DFT results

Formula & Space group & System & Method & Remark & Calculated VBM–CBM gap [eV] & measured \\
\hline
Sn$_{3}$Pb$_{4}$Se$_{7}$ & R$\bar{3}$m & (0001) biaxial strain, ε$_{∥}$ = +2%, ε$_{⊥}$ = 0 & vdW-DF & - & 0.46 & - \\
TiVSnS6 & - & sheet & r2SCAN meta-GGA & - & 0.00 & - \\
wurtzite AlSb & P6$_{3}$mc & external pressure of 0.5 GPa & r2SCAN meta-GGA & - & 1.36 & AlSb (sphalerite, F-43m) at ambient pressure: band gap = 1.58 eV (300 K, indirect) \\
GaInN$_{2}$ & Pna2$_{1}$ & - & HSE06 hybrid DFT & - & 1.75 & In0.5Ga0.5N (alloy, wurtzite, P63mc): band gap = 1.75 eV (film, 295 K, optical absorption) \\
ZrSi$_{2}$N$_{4}$ & Pm & [100] axis strained uniaxially by -1% & PBE0 & - & 4.00 & - \\
AuBr & - & sheet & PBE0@PBE & - & 3.82 & - \\
Ag2PbO2 & C2/c & -3% uniaxial strain along [100] & HSE06@PBE & - & 2.38 & - \\
AlN & - & constrained to the GaN lattice & DFT (PBEsol) & - & 3.49 & unstrained AlN (wurtzite, P63mc): band gap = 6.2 eV (298 K) \\
L10 MnPt & - & (110) biaxial strain, ε$_{∥}$ = +1%, ε$_{⊥}$ = 0 & DFT (PBEsol) & not the ground state & 0.00 & unstrained MnPt (P4/mmm): band gap = 0 eV (metallic, no gap) \\
Cd5S2Se2Te & I-4m2 & +0.75% biaxial strain in the (100) plane & TPSS & - & 0.65 & - \\
W$_{4}$SeTe$_{7}$ & Pm & ε$_{biax}$ = +4.5% in the (001) plane & DFT-LDA & - & 0.00 & - \\
GaTa$_{2}$C MAX phase & - & - & DFT (PBE) & - & 0.00 & - \\
HfSi$_{2}$O$_{6}$ & C222 & - & HSE06 hybrid DFT & - & 6.60 & - \\
TaLi$_{7}$O$_{6}$ & R3 & [0001] axis strained uniaxially by +1.5% & HSE06@PBE & - & 6.49 & - \\
Sc3Al2N5 & I4/mmm & - & HSE06+D3(BJ)-ATM & - & 1.15 & - \\
In3GaSe4 & P3m1 & -1% biaxial strain in the (0001) plane & DFT-LDA & - & 0.36 & - \\
AgNb & P4/mmm & ε$_{biax}$ = +1.5% in the (001) plane & DFT (PBEsol) & - & 0.00 & - \\
WCrO6 & P21 & - & r2SCAN meta-GGA & - & 1.39 & - \\
TiSn3S4Se4 & P3m1 & -2% uniaxial strain along [0001] & DFT-LDA & - & 0.00 & - \\
Pb$_{2}$ScKO$_{6}$ & Amm2 & - & LAK & - & 0.00 & - \\
H2CdGeO4 & Pm & -3% biaxial strain in the (001) plane, other dimensions held & HSE06@PBE & - & 3.46 & - \\
YTaO4 & P21 & - & HSE06@PBE & - & 5.02 & YTaO4 (phase not stated): optical gap = 5.0 eV (luminescence excitation spectrum) \\
AlGa$_{2}$Sb$_{3}$ & P3m1 & - & HSE06@PBE & - & 0.89 & - \\
YAgGe & P-62m & -3% uniaxial strain along [11-20] & DFT (PBEsol) & - & 0.00 & - \\
SnZrPb$_{2}$O$_{6}$ & I4/m & - & HSE06@PBE & - & 3.36 & - \\
Nb$_{3}$TaO$_{8}$ & Pmmm & - & r2SCAN meta-GGA & - & 0.00 & - \\
In$_{6}$TeSe$_{2}$S$_{3}$ & Cm & - & DFT-LDA & - & 0.21 & - \\
Al$_{2}$WMoN$_{4}$ & P3m1 & [0001] axis strained uniaxially by +0.75% & DFT (PBE) & - & 0.00 & - \\
SnMgO$_{3}$ & R32 & - & PBE+D3(BJ) & - & 2.35 & SnMgO3 (phase not stated): optical gap = 3.38 eV (film, direct allowed, spray-deposited from 1:1 Mg:Sn solution, annealed at 500 C, Tauc plot) \\
CuPt-ordered Ga$_{2}$PAs & - & - & r²SCAN+D3(BJ) & - & 1.51 & Ga2PAs (alloy, F-43m): band gap = 2.0 eV (300 K) \\
Al$_{3}$Ga$_{5}$N$_{8}$ & P3m1 & - & HSE06@PBE & - & 3.78 & - \\
HfBaSb$_{2}$S$_{2}$ & P4mm & - & DFT (PBE) & - & 0.00 & - \\